DFT results

pyrite-type IrO2 | r²SCAN+rVV10 | mean atomic volume 9.8 Å3/atom [measured: IrO2 (P42/mnm): volume 10.68 Å³/atom (diffraction)]
BaPbLu4O8 (Amm2), -3% biaxial strain in the (001) plane | DFT-HSE06 | calculated lowest direct bandgap 4.231 eV
tetragonal InSb2O4Br (#123) | DFT-r2SCAN | mean atomic volume 15.8 Å3/atom
rhombohedral Mo2GaC (#160) | DFT-r2SCAN | phonon contribution to the basal-plane electrical resistivity at room temperature 14.48 μΩ-cm | c-axis electron-phonon resistivity at room temperature 42.77 μΩ-cm | λe-ph 0.430 | electron mean free path at room temperature 6.363 nm
orthorhombic VPd2 (#71), ε_[001] = -1.6%, uniaxial | PET-MAD-S 1.6 (machine-learned potential) (remark: without LO-TO splitting) | highest phonon wavenumber at q = 0 (without LO–TO splitting) 232 cm-1
monoclinic CaOBr (#12) | HSE06+D3 | calculated lowest direct bandgap 5.077 eV
tetragonal Ir5GaAl4 (#123) | LAK | calculated energy gap 0.00 eV
cubic Li4AuCl3 (#221) | DFT-r2SCAN (remark: doubtful) | me* 0.46 m_e
rhombohedral YZrP2 (#166) | DFT-HSE06 | mean atomic volume 20.1 Å3/atom
trigonal Ir2CoAl3 (#164) | PBEsol+DMFT | largest long-lived d-shell local moment in the paramagnetic state 0.313 μ_B | maximum instantaneous local moment of a d shell 1.379 μ_B | quasiparticle mass renormalization 1.366
tetragonal YFe2GeSi (#107) | DFT-r2SCAN (remark: doubtful: it relaxed to a cell whose proportions differ from the given one's by over 8%) | total magnetic moment per atom 1.02 Bohr magnetons per atom
1T-NbTe2 | rev-vdW-DF2 | density of states within about 0.4 eV of the Fermi energy 0.634 states/eV per atom
tetragonal Cd2GeSiAs4 (#121) | BEEF-vdW | calculated energy gap 0.00 eV
rhombohedral Al4C3 (#166), under uniaxial strain of +2.4% in the [11-20] direction, other dimensions fixed | PBEsol+D3 | calculated lowest direct bandgap 1.857 eV
monoclinic MoSeTe (#6) | HSE06+D3(BJ) | calculated lowest direct bandgap 1.558 eV | Voigt–Reuss–Hill shear modulus 44.71 GPa | E_Hill 107.7 GPa | Poisson's ratio (Hill) 0.204
rhombohedral Zr2AlB6 (#166) | DFT-r2SCAN | formation enthalpy -0.67 eV/atom
hexagonal SrMgNI (#186) | DFT-PBEsol | elastic stiffness constant C13 25.08 GPa | elastic stiffness constant C33 104.8 GPa | elastic stiffness constant C44 17.89 GPa | Poisson's ratio (Hill) 0.297 | polycrystalline P-wave velocity 4.319 km/s | transverse elastic wave velocity in the polycrystal 2.322 km/s
InGaAlAs3 (Cm) | vdW-DF-cx | me* 0.04 m_e
orthorhombic CdPbGeO4 (#26), (100)-plane biaxial strain: +0.8% | HSEsol+SOC | mean atomic volume 13.6 Å3/atom
Ca2PdAu (Fm-3m), -1% biaxial strain in the (110) plane | DFT-r2SCAN | density 7.145 g/cm³ | nearest-neighbor distance averaged over all atoms 3.050 Å | shortest Ca–X distance (X in the first shell) 3.048 Å | d_max from Ca to its first coordination shell 3.093 Å | lattice strain Δd/d0 of the (110) planes 0.918 %
trigonal Rb2AgRhH6 (#164), (0001)-plane biaxial strain: -4.5% | DFT (LDA) | strain energy 11.47 meV per atom | direction-averaged in-plane stress σip (positive for tension) -2.929 GPa
tetragonal RbLiCdTe2 (#119) | M11-L | me* 0.27 m_e
hexagonal Ru2Si3 (#194) | DFT-PBEsol | mean atomic volume 14.6 Å3/atom [measured: Ru2Si3 (P-4c2): volume 13.47 Å³/atom (diffraction)]
tetragonal CsPbBr3 (#140), (110)-plane biaxial strain: -0.8% | DFT-HSE06 | calculated energy gap 2.47 eV